Computed values

Formula; Symmetry; System; Functional; Remark; Calculated energy band gap [eV]; measured
tetragonal La1 Mg2 Pt2; I4/mmm; (100)-oriented surface, d_slab = 4.1 Å; DFT-HSE06; -; 0.00; -
rhombohedral Ni3 Sn2 Zr2; R3m; -; DFT-HSE06; -; 0.00; -
tetragonal Br2 Cs2 I2 Sn1; I4/mmm; -; DFT-HSE06; -; 1.75; -
orthorhombic Cu4 Ga1 In1 Zr10; Cmmm; -; vdW-DF2; -; 0.00; -
trigonal La1 Mg1 Ni2 Si2; P-3m1; (11-20)-oriented surface, d_slab = 6.1 Å; DFT-HSE06; -; 0.00; -
rhombohedral As3 Ga3 In1 P1; R3m; (11-20)-oriented surface, d_slab = 4.0 Å; DFT-HSE06; -; 2.33; -
rhombohedral Al5 As1 P2 Sb2; R3m; (11-20)-oriented surface, d_slab = 8.2 Å; DFT-HSE06; -; 1.47; -
tetragonal Mg5 Y1; P4/mmm; (101)-oriented surface, d_slab = 13.3 Å; TM; -; 0.00; -
monoclinic O4 W1 Y1; C2/c; (010)-oriented surface, d_slab = 16.4 Å; DFT (LDA); -; 0.00; -
In2TeSe; P-3m1; -; r2SCAN+D3(BJ); -; 0.63; -
orthorhombic O5 Rb1 Sr2 Ta1; Immm; (010)-oriented surface, d_slab = 12.5 Å; HSE12s; -; 3.23; -
trigonal Au1 Cu1 Sn2; P-3m1; (10-10)-oriented surface, d_slab = 11.0 Å; DFT-HSE06; -; 0.00; -
post-perovskite CaRhO₃; -; -; DFT-PBEsol; -; 0.00; -
orthorhombic Ga1 Sb3 Sn1 Zn1; Imm2; -; rev-vdW-DF2; -; 0.00; -
Zr2PdNi2; -; (100) film, about 10 Å thick (on the ordered crystal's own axes), with Fe for the outermost Ni; DFT-HSE06; -; 0.00; -
hexagonal Hf1 Pd1 Si1; P-62m; -; OFR2; -; 0.00; -
LiTiSi₂O₆ pyroxene; -; (001)-oriented surface, d_slab = 7.4 Å; HSE12; -; 1.85; -
Ru2 Si1 W1; -; thin film exposing the (110) face, thickness t ≈ 8 Å (ordered-cell indices), Co substitution at the outermost Ru sites; DFT-r2SCAN; -; 0.00; -
monoclinic FeAsO₄; -; -; HISS; not the ground state; 4.75; -
zircon-type HoAsO₄; -; -; DFT-r2SCAN; -; 0.00; -
monoclinic Cd2 Pb2 S3 Te1; Cm; (010)-oriented surface, d_slab = 8.2 Å; DFT-PBEsol; doubtful: the cells may differ in a second way, such as a distortion that only some of them made, so their differences needn't come from the stated change; 1.41; -
tetragonal Ag2 Ge1 Hg1 Se4; I-42m; (100)-oriented surface, d_slab = 5.9 Å; r2SCAN+D3(BJ); -; 1.41; -
Fe4Al3; -; (001) film, about 10 Å thick ({100} on the underlying cubic axes), with Si for the outermost Al; HISS; -; 0.00; -
wurtzite InP; P63mc; -; M05-2X; -; 3.41; InP (P63mc): band gap 1.42 eV (nanostructure, 300 K, photoluminescence)